We ran DFT-PBE on tetragonal FeCoMnNi (space group P4mm) and found that its cell length a is 2.886 Å, its lattice constant c is 5.701 Å, its calculated density is 7.984 g/cm3, its mean NN distance is 2.473 Å and its mean interatomic distance between iron and its 8 nearest neighbouring atoms is 2.467 Å.
We ran DFT-PBEsol on Fe substituting for Ni in Ni (space group Fm-3m) (1 in 27) and found that its cell length a is 3.465 Å, its average of the 12 shortest interatomic distances from the doping site is 2.444 Å and its ΔV/V (per-atom volumes) is 0.268 %.
We ran PBE+D3(BJ) on a S_Br center in hexagonal RuBr3 (space group P63/mcm) (1 of 18 replaced) and found that its cell length a is 6.381 Å, its lattice constant c is 5.832 Å, its average of the 2 shortest interatomic distances from the doping site is 2.205 Å and its ΔV/V (per-atom volumes) is -0.927 %.
When a S_N center (site 3 of 4) in rhombohedral Ti7C3N4 (space group R3m) (with 8.33% sulfur) is calculated with DFT (r2SCAN), the cell length a is 3.046 Å, the lattice constant c is 52.41 Å, the average of the 6 shortest interatomic distances from the doping site is 2.367 Å and the ΔV/V (per-atom volumes) is 2.781 %.
We ran DFT-PBE on a Sb_Ge center in hexagonal ordered Ge1.5Si1.5N4 (space group P-6) (with 11.1% antimony) and found that its cell length a is 7.956 Å, its lattice constant c is 3.042 Å, its average of the 4 shortest interatomic distances from the doping site is 2.063 Å and its ΔV/V (per-atom volumes) is 2.208 %.
We ran DFT-PBEsol on cubic Li3Au (space group Fm-3m) (remark: doubtful) and found that its cell length a is 6.210 Å. In experiments on it, a = 6.302 Å (diffraction).
When a Ni_Mo center in body-centered cubic Mo (1 of 32 replaced) is calculated with DFT-PBE, the cell length a is 3.152 Å, the average of the 8 shortest interatomic distances from the doping site is 2.744 Å and the ΔV/V (per-atom volumes) is -0.797 %.
When In substituting for Ga in GaAlB2N4 (space group Cm) (1 in 4) is calculated with DFT-PBEsol, the cell length a is 10.62 Å, the unit cell dimension b is 2.843 Å, the lattice constant c is 5.071 Å, the average of the 4 shortest interatomic distances from the doping site is 2.014 Å and the ΔV/V (per-atom volumes) is 2.579 %.